Calculated properties

| formula | space group | system | functional | remark | result | experimental value |
|---|---|---|---|---|---|---|
| MgPd7As2Te2 | I4/mmm, #139 | substitutional P impurity at the As site (P_As), 1 in 4 | TM | - | density of states within about 0.4 eV of the Fermi level 0.409 states/eV per atom | - |
| CaIn2Te2S2 | C2, #5 | - | r2SCAN meta-GGA | doubtful: the cell and its end members may not have kept one structure | energy of mixing from CaIn2Te4 and CaIn2S4 in the I422 structure 36.18 meV/atom | - |
| YGa5Al | P4/mmm, #123 | substitutional Ca impurity at the Y site (Ca_Y), 16.7% Ca | r2SCAN meta-GGA | doubtful: the k-mesh, or the interpolation on it, may be too coarse | density of states within about 0.4 eV of the Fermi level 0.324 states/eV per atom | - |
| AuSbS2 | P-1, #2 | - | r2SCAN meta-GGA | - | hole mass (harmonic mean over directions) 0.500 m_e | - |
| boron phosphide (BP) | P63/mmc, #194 | - | r²SCANh | - | calculated band gap 1.3 eV | BP (adamantine, F-43m): band gap 2.0 eV (300 K) |
| SrAl2Ge2O8 | P-3 | (10-11) surface, 11.9 Å film | HSE06 hybrid DFT | - | calculated band gap 3.7 eV | - |
| pyrite-type ruthenium(IV) oxide | - | - | HISS | - | density of states within about 0.4 eV of the Fermi level 0.266 states/eV per atom | - |
| ScPt2Zn2Ga2 | R-3m, #166 | - | DFT-LDA | - | density of states within about 0.2 eV of the Fermi level 0.459 states/eV per atom | - |
| ZnIr2Se4 | I41/amd, #141 | substitutional S impurity at the Se site (S_Se), 1 in 16 | DFT (PBEsol) | - | substitution energy -0.2 eV | - |
| indium(III) antimonide (InSb) | P3m1, #156 | substitutional As impurity at the In site (As_In), 1 in 18 | r2SCAN meta-GGA | - | substitution energy 1.6 eV | - |
| RbBaRhF6 | F-43m, #216 | - | HSE06 hybrid DFT | - | calculated widest gap near the Fermi level 4.642 eV; calculated gap between filled and empty levels 4.642 eV | - |
| CrAl | Fd-3m, #227 | - | PBEsol+DMFT | - | largest lasting moment of a d shell in the paramagnet 0.297 μB; largest instantaneous moment of a d shell 2.104 μB | - |
| SrLa3MgIn3 | R3m, #160 | - | DFT (PBEsol) | - | density of states within about 0.4 eV of the Fermi level 0.779 states/eV per atom; energy of mixing from La4MgIn3 and Sr4MgIn3 in the R-3m structure 6.150 meV/atom | - |
| TiNi4Cu3 | Fmmm, #69 | substitutional vanadium impurity at the Ti site, 1 in 4 | DFT (PBEsol) | - | density of states within about 0.4 eV of the Fermi level 0.685 states/eV per atom | - |
| Cs2InCrCl6 | Fm-3m, #225 | - | HSE06 hybrid DFT | not the ground state | formation energy -1.6 eV/atom | - |
| Ir3Pt | I4/mmm, #139 | neutral C interstitial (C_i), 32-atom cell, Pt-rich | DFT (PBEsol) | - | formation energy 2.1 eV | - |
| Mg2CdHgSe4 | P3m1 | (11-20) surface, 6.4 Å film | r2SCAN meta-GGA | - | electron affinity 3.8 eV | - |
| YCu4P2 | P42/mnm, #136 | neutral Y monovacancy (V_Y), 28-atom cell | HISS | - | density of states within about 0.4 eV of the Fermi level 0.129 states/eV per atom | - |
| W3SnS7Se | P3m1, #156 | substitutional As impurity at the S site (As_S) (site 7 of 7), 1 in 21 | r²SCAN+rVV10 | - | density of states within about 0.4 eV of the Fermi level 0.152 states/eV per atom | - |
| Zn2WO4 | C2/c | In substituting for Zn, 1 in 8 | DFT (PBEsol) | - | substitution energy 0.5 eV | - |
| TaMo2Se6 | Cm | - | PET-MAD-S 1.6 (machine-learned potential) | doubtful: it includes the strain energy of another functional's geometry | formation energy -0.8 eV/atom | - |
| V2WMoTe8 | P3m1 | neutral V vacancy (site 1 of 2), 48-atom cell | HSE06 hybrid DFT | doubtful: the moment doesn't fit the electron count, so bands are partly filled on this k-mesh | calculated gap between filled and empty levels 0.000 eV; net spin moment of the cell 5.5 μB; largest spin moment on one atom 1.412 μB | - |
| Ca2Pd9Bi | P4/mmm, #123 | - | r2SCAN meta-GGA | - | lattice constant a 4.094 Å; lattice constant c 12.26 Å | - |
| Hf2ZnSi | P-1, #2 | substitutional Ni impurity at the Si site (Ni_Si), 1 in 8 | r2SCAN meta-GGA | - | substitution energy 1.7 eV | - |
| Hf2Ge(101) | I4/mcm, #140 | 8.2 Å film | DFT-LDA | - | calculated band gap 0.0 eV | bulk Hf2Ge (I4/mcm): band gap 0 eV (metallic, no gap) |
| Y2Pt4ZnGa3 | C222, #21 | substitutional In impurity at the Ga site (In_Ga) (8-fold site), 1 in 9 | r2SCAN meta-GGA | - | density of states within about 0.4 eV of the Fermi level 0.442 states/eV per atom | - |
| LaFeCoB2 | I-4m2, #119 | neutral Fe monovacancy (V_Fe), 25-atom cell, from the pure elements | PET-OMat-S (machine-learned potential) | - | formation energy 2.8 eV | - |
| ZrTi2Te4 | C2/m | - | DFT (PBEsol) | - | volume 24 Å³/atom | - |
| Sc5Ge3 | P63/mcm, #193 | substitutional Nb impurity at the Sc site (Nb_Sc) (8-fold site), 5% Nb | r2SCAN meta-GGA | - | density of states within about 0.4 eV of the Fermi level 0.615 states/eV per atom | - |
| ordered Sn0.5Ge1.5SiN4 | R-3m, #166 | - | HSE06 hybrid DFT | - | calculated widest gap near the Fermi level 2.586 eV; calculated gap between filled and empty levels 2.586 eV | - |
| InSbS3 | C2/m, #12 | two-dimensional crystal, 2 layers | HISS | doubtful: the result may have an error that comes from the set-up or the analysis | electron effective mass 0.32 m_e | - |
| Sr2N2Cl(010) | C2/c, #15 | 4.1 Å film | DFT (PBEsol) | - | work function 1.8 eV | - |